Computed values

Task: estimate the PBEsol+DMFT result for orthorhombic Co6GaTi2Sc3 (space group Immm).
Answer: largest lasting moment of a d shell in the paramagnet 0.305 μB, largest instantaneous moment of a d shell 1.606 μB and mass enhancement of the quasiparticles 1.575

Task: estimate the PET-OMat-S+D3(BJ) (machine-learned potential) result for ScAlN2 (space group P-4m2) (-1% biaxial strain in the (001) plane).
Answer: volume 12 Å³/atom

Q: What does r2SCAN give for hexagonal CuNi2Ru (space group P-6m2) ([1-100] axis strained uniaxially by -0.75%)?
A: The mean transverse strain is 0.248 %.

Task: estimate the PBEsol result for tetragonal Mn2GeS4 (space group I-42m).
Answer: lowest optical phonon at the zone centre (negative if imaginary) 71.76 cm⁻¹

Q: What does HSE06 give for tetragonal Pb2ZnHgAs4 (space group I-4)?
A: The calculated band gap is 0.0 eV.

Q: What does QSGW give for h-BN (space group P6_3/mmc) (starting from the P63/mmc structure)?
A: The calculated smallest direct gap is 7.371 eV.
In experiments on BN (hexagonal (h-BN), P63/mmc), the smallest direct gap is 6.4 eV (film, 300 K, photocurrent spectroscopy).

Q: What does r2SCAN+D3(BJ) give for 3R-MoSe2 (space group R3m) (+2.4% biaxial strain parallel to (0001))?
A: The calculated smallest direct gap is 1.331 eV.
Experimentally, unstrained MoSe2 (P63/mmc) has a smallest direct gap of 1.57 eV (300 K, A exciton transition energy, exciton binding not added).

Q: What does optB88-vdW give for orthorhombic PdBaAs2 (space group Cmcm) (lattice parameters set to BaPdSb2 values)?
A: The density of states within about 0.2 eV of the Fermi level is 0.428 states/eV per atom.

Q: What does HSE06+BSE give for trigonal K2CsI3 (space group P-3m1) (lattice parameters set to RbK2I3 values)?
A: The refractive index at 589 nm with excitons is 1.944.

Q: What does M05-2X give for monoclinic Tl2HSeBr (space group P2_1/m) (+2.4% biaxial strain in (001), no Poisson relaxation)?
A: The calculated band gap is 4.5 eV.

Q: What does PBEsol give for β-SrCN2 (space group R-3m)?
A: The bulk modulus is 63 GPa.

Task: estimate the r2SCAN+D3(BJ) result for orthorhombic TiZnO3 (space group Cmc2_1).
Answer: static permittivity 104
Measurements on TiZnO3 (R-3) find a static permittivity of 21 (ceramic, microwave frequency).